Computed values

Compound, Space group, System, Theory, Remark, Result, expt.
Pb3CdSe4, Amm2, -, M08-SO, -, computed VBM–CBM gap 2.63 eV, -
AuCuIn2, P3m1, -, WC, -, D(E) averaged from about 0.2 eV below to about 0.2 eV above E_F 0.401 states/eV per atom, -
OsReO6, -, freestanding sheet, r²SCAN, -, length of lattice vector a 3.749 angstrom; unit-cell edge length b 3.783 angstrom; mean nearest-neighbour (NN) spacing 1.816 angstrom; thickness between the outermost atoms 6.188 angstrom; shortest center-to-vertex distance in the Re coordination polyhedron 1.688 angstrom; largest Re–ligand distance in the first coordination shell 2.176 angstrom, -
MoCoSi, F-43m, -, r²SCAN, -, average volume per atom 14.0 Å³ per atom, -
CrPtPd6, P4/mmm, -, PBEsol, -, elastic modulus C13 172.6 GPa; elastic modulus C33 250.8 GPa; elastic modulus C44 99.12 GPa; highest spin moment of any atom 2.710 Bohr magnetons; Poisson's ratio from the Hill-averaged bulk and shear moduli 0.344; longitudinal wave speed c_L in a polycrystal 4.839 km s⁻¹, -
Mn2Mo, C2/m, -, BLYP, doubtful, net spin moment 1.25 Bohr magnetons per atom, -
zinc-blende mercuric selenide, F-43m, with the lattice vectors of CdSe, r²SCAN, -, computed VBM–CBM gap 0.00 eV, unstrained HgSe (F-43m): band gap = 0.0 eV (zero-gap material)
Co2AuCuSn4, P-3m1, -, HSE06, -, compression modulus 111 GPa, -
CaScS2, R-3m, -, PBEsol, -, D(E) averaged from about 0.2 eV below to about 0.2 eV above E_F 0.397 states/eV per atom; ⟨v_F⟩ 5.445 10⁵ m/s; G_H 56.49 GPa; Young's modulus (Voigt–Reuss–Hill average) 138.3 GPa; elastic modulus C11 153.8 GPa; elastic modulus C12 39.45 GPa, -
tantala, C2/m, under biaxial strain of -1.5% in the (010) plane, WC, -, electron effective mass 0.68 mₑ, -
IrPt8, I4/mmm, -, PBEsol, -, theoretical density 21.66 g cm⁻³; mean nearest-neighbour (NN) spacing 2.747 angstrom; length of lattice vector a 8.298 angstrom; unit-cell parameter c 3.903 angstrom; avg. NN distance at the Pt site (12 neighbors) 2.766 angstrom, -
Cd2Be5S7, R3m, -, PET-OMat-S (machine-learned potential), -, compression modulus 74 GPa, -
Sr2Pd4ZnSi3, P-4m2, -, HSE12s, -, compression modulus 98 GPa, -
Zr3Nb3N4O6, Amm2, -, r²SCAN, -, ΔE_f -2.43 eV/atom, -
LaIrC2, P41, -, PET-OMat-S (machine-learned potential), -, average volume per atom 15.4 Å³ per atom, -
CoPt3, Pm-3m, -, LDA+SOC, -, net spin moment 0.64 Bohr magnetons per atom, saturation moment per atom = 0.61 μB
C20H16Br2, P-1, at 1.5 GPa, PET-OMat-S+D3(BJ) (machine-learned potential), -, average volume per atom 9.3 Å³ per atom, "C20H16Br2 (P-1) at ambient pressure: volume = 10.60 Å³/atom (133 K, diffraction)"
Ca5Al4Sn, P4/mmm, -, r²SCAN, -, theoretical density 2.718 g cm⁻³; mean nearest-neighbour (NN) spacing 3.209 angstrom; length of lattice vector a 3.738 angstrom; unit-cell parameter c 18.67 angstrom; avg. NN distance at the Al site (14 neighbors) 3.428 angstrom, -
CSe, Pnma, -, rev-vdW-DF2, -, average volume per atom 25.8 Å³ per atom, -
Cd2Hg2ZnSe3S2, Cm, under biaxial strain of -1% in the (100) plane, HSE06, -, largest Hg–ligand distance in the first coordination shell 2.660 angstrom; ε_⊥ (normal to the (100) plane) 1.009 %, -
Mo2VS4Se2, P3m1, -, r2SCAN+D3(BJ), doubtful: it includes the strain energy of another functional's geometry, ΔE_f -0.96 eV/atom, -
AuSn2Bi, P4/mmm, -, PBEsol, -, computed VBM–CBM gap 0.00 eV, -
Zr3Nb5Si8, Pm, -, WC, -, average volume per atom 16.0 Å³ per atom, -
zinc silicate-V, -, under biaxial strain of +3% in the (001) plane, PBEsol, -, energy difference ΔE with respect to the unstrained lattice 12.90 meV per atom; mean in-plane stress σ_∥ (positive = tensile) 6.552 GPa, -
C2H6Zn, P21/c, -, r2SCAN+D3(BJ), doubtful, directionally averaged hole effective mass (harmonic mean) 1.850 mₑ, -
PbSi4C4Sn, Cm, -, LAK, -, D(E) averaged from about 0.2 eV below to about 0.2 eV above E_F 0.130 states/eV per atom, -
HgSnSTe, P21/m, -, PBEsol, doubtful: the result may have an error that comes from the set-up or the analysis, avg. NN distance at the Hg site (6 neighbors) 3.047 angstrom, -
Ti3NbC2N2, R3m, "-4.5% uniaxial strain along [11-20], other dimensions held", r²SCAN, -, mean nearest-neighbour (NN) spacing 2.095 angstrom; shortest center-to-vertex distance in the Nb coordination polyhedron 2.152 angstrom; largest Nb–ligand distance in the first coordination shell 2.227 angstrom, -
Cs4RbKSb2, P-6m2, -, LDA, -, average volume per atom 45.1 Å³ per atom, -
K4Ta3NbO12, Im-3m, +2% biaxial strain in the (111) plane, r²SCAN, -, average volume per atom 13.1 Å³ per atom, -
Sc3Pd2GaSn3, P-6, -, PBEsol+D3(BJ)-ATM, -, D(E) averaged from about 0.2 eV below to about 0.2 eV above E_F 0.559 states/eV per atom, -
AgZnTe2, I-42d, -, HSE06, -, computed VBM–CBM gap 0.00 eV, -